Simulation summary

MgZnSe2 (P3m1) was studied in PBE, where its single-crystal elastic constant C13 equals 31.49 GPa, its single-crystal elastic constant C33 equals 91.26 GPa and its single-crystal elastic constant C44 equals 16.45 GPa.

alpha-MoSi₂ was studied in PBEsol, where its volume per atom equals 13.3 Å³ per atom. In experiments on it, the volume is 13.42 Å³/atom (diffraction).

Within LDA, the (001) surface of AuBe (P213) (11.6 Å film) is found to have a density of states within about 0.2 eV of the Fermi energy of 0.222 states/eV per atom.

A (112̄0)-oriented surface of TiSiC₂ (P3m1, trigonal) (8.0 Å thick layer) was studied in PBE, where its surface energy equals 1.92 J/m².

A (112̄0)-oriented surface of LiCuClBr (P3m1, trigonal) (9.7 Å thick layer) was studied in WC, where its ionization potential (IP) equals 4.56 eV.

ordered PtS₀.₅Se₁.₅ (Pm, monoclinic) was studied in LDA, where its density of states within about 0.4 eV of the Fermi energy equals 0.239 states/eV per atom.

Within PBE, a (1 0 0)-oriented surface of TaW (Cmmm, orthorhombic) (9.7 Å thick layer) is found to have a surface energy of 3.46 J/m².

Within LDA, a neutral vacant As site (next to 2 Al and 2 In) in InGaAlAs₃ (Cm, monoclinic) (36-site supercell) is found to have an average outward movement of the atoms coordinating the defect site of -0.249 Å and a max. displacement of host atoms of 0.545 Å.

Sb substituting for Sn in Th2Sn3Bi3 (R-3m) (1 in 12) was studied in r2SCAN, where its a equals 6.873 Å, its lattice parameter c equals 16.85 Å, its avg. dopant–NN distance (12 neighbors) equals 3.442 Å and its atomic volume change ΔΩ/Ω0 equals 0.198 %.

A (0 1 0)-oriented surface of HfFeSi (Pnma, orthorhombic) (5.9 Å thick layer) was studied in PBEsol (remark: doubtful), where its surface energy equals 2.85 J/m².

Within PET-OMat-S (machine-learned potential), a (1 0 0)-oriented surface of tetragonal SrSi₂ (8.8 Å thick layer) is found to have a surface energy of 0.74 J/m².

Within PBEsol, a (1 0 0)-oriented surface of orthorhombic PdSe₂ (15.8 Å thick layer) is found to have a density of states within about 0.2 eV of the Fermi energy of 0.572 states/eV per atom.